First-principles data

Calculations on Mg2As2O7 (#14) with DFT-HSE06 yield a calculated band gap of 5.4 eV.

With DFT-HSE06, we obtain for Ga4SbAsP2 (#31) a calculated band gap of 1.4 eV.

Calculations on Ca4Cd2As2Te3 (#164) with DFT-HSE06 yield a calculated band gap of 1.5 eV.

Calculations on Zr4Ge3Si (Pmm2) with DFT-HSE06 yield a calculated band gap of 0.0 eV.

With DFT-r2SCAN, we obtain for KPa2ScP4 (#166) a calculated band gap of 0.0 eV.

Calculations on Ce6Pd16Al7 (Fm-3m) with DFT-r2SCAN yield a calculated band gap of 0.0 eV.

With DFT-PBEsol, we obtain for Zr30In5CBi18 (#162) a calculated band gap of 0.0 eV.

Calculations on Lu2HfSnS6 (#26) with DFT-HSE06 yield a calculated band gap of 1.0 eV.

Calculations on Bi6IrO12 (R-3) with DFT-HSE06 yield a calculated band gap of 1.5 eV.

With DFT-HSE06, we obtain for RbAl2SbTe2 (P-4m2) a calculated band gap of 1.7 eV.

Calculations on BaPbI (#166) with DFT-HSE06 yield a calculated band gap of 0.3 eV.

With DFT-HSE06, we obtain for Sr7Sn23Sb2O32 (#1) a calculated band gap of 0.6 eV.

Calculations on ordered GeTe0.25Se0.75 (#31) with HSE06 with spin-orbit coupling yield a calculated band gap of 0.8 eV.

Calculations on Sr3Ca4Cd4Sb4Te5 (#166) with r2SCAN+rVV10 yield a calculated band gap of 1.0 eV.

With DFT-HSE06, we obtain for Ca4Bi6O13 (Amm2) a calculated band gap of 2.9 eV. Experimentally, it has a band gap of 2.82 eV (powder, diffuse reflectance).

Calculations on TaVO5 (#62) with DD-r2SCANH with spin-orbit coupling yield a calculated band gap of 4.4 eV.

Calculations on BaCuSeF (#129) with DFT-HSE06 yield a calculated band gap of 2.5 eV. Experimentally, it has a band gap of 3.0 eV (P4/nmm, 298 K, bulk, undoped).

With DFT-HSE06, we obtain for AlV(P2O7)2 (P-1) a calculated band gap of 2.6 eV.

Calculations on BCN (#9) with DFT-HSE06 yield a calculated band gap of 1.8 eV.

With DFT-HSE06, we obtain for Sr3Cd2As2S2 (#166) a calculated band gap of 1.8 eV.

Calculations on GaCr3O6 (I41/amd) with DFT-HSE06 yield a calculated band gap of 3.8 eV.

Calculations on Zn4In3GaAs4Te4 (#1) with r2SCAN+rVV10 yield a calculated band gap of 0.9 eV.

With DFT-r2SCAN, we obtain for Mg4Zn5Ga4Sn2O18F2 (#82) a calculated band gap of 2.8 eV.

Calculations on CaMg2Te3 (P63/mmc) with DFT-r2SCAN yield a calculated band gap of 2.1 eV.

Calculations on Ca3Cd2O5 (#71) with DFT-HSE06 yield a calculated band gap of 2.8 eV.

Calculations on Gd2Mg3Si3O12 (#142) with DFT-HSE06 yield a calculated band gap of 5.9 eV.

Calculations on Mg32TeSe25S6 (#160) with DFT-HSE06 yield a calculated band gap of 2.6 eV.

With DFT-r2SCAN, we obtain for HfTaN3 (#148) a calculated band gap of 2.1 eV.

With DFT-HSE06, we obtain for ScVO4 (#12) a calculated band gap of 3.7 eV. Experimentally, ScVO4 (I41/amd) has an optical gap of 3.49 eV (77 K, lowest band of the luminescence excitation spectrum).

Calculations on Be3CdPo4 (#121) with r2SCAN+rVV10 yield a calculated band gap of 1.4 eV.

With HSE06 with spin-orbit coupling, we obtain for RbMgBi (P4/nmm) a calculated band gap of 0.2 eV.

Calculations on SrZn2Ga2N4 (#83) with DFT-HSE06 yield a calculated band gap of 2.3 eV.